Calculated properties

1. BaPtO2 in R-3m: MACE-MPA-0 (machine-learned potential) (remark: doubtful: it relaxed to a cell whose proportions differ from the given one's by over 8%) volume 24.1 Å3/atom
2. ordered CaGa₀.₅In₀.₅ in Amm2: PET-OMAD-S (machine-learned potential) volume 27.1 Å3/atom
3. TiVGe₂ in Cmmm: PET-OMat-S (machine-learned potential) volume 15.4 Å3/atom
4. 33R-silicon carbide, ε_[1-100] = -2%, uniaxial: LDA volume 10.1 Å3/atom [lab value: unstrained SiC (P3m1): volume = 10.34 Å³/atom (diffraction)]
5. W₅Mo₂C₇ in Cm, ε_[001] = +3.6%, uniaxial: GGA-PBE volume 10.7 Å3/atom
6. Ag₄Bi in Ccce, at a pressure of 1.5 GPa: PET-MAD-S 1.6 (machine-learned potential) volume 21.0 Å3/atom
7. Fe2CoNi in Pmmm: SevenNet-0 (machine-learned potential) volume 11.4 Å3/atom
8. PtNi₃GeSi₃ in Pm: GGA-PBEsol volume 12.9 Å3/atom
9. NaSc2AuO4 in C2/m: MACE-MPA-0 (machine-learned potential) volume 14.4 Å3/atom
10. ordered Hf₀.₇₅Ti₀.₂₅C in Pmmm, +2% (001) biaxial strain: GGA-PBEsol volume 12.0 Å3/atom
11. BST50 in Fm-3m, +3% (001) biaxial strain: GGA-PBE volume 13.2 Å3/atom
12. FeLa₂BiO₆ in R-3: GGA-PBEsol volume 14.3 Å3/atom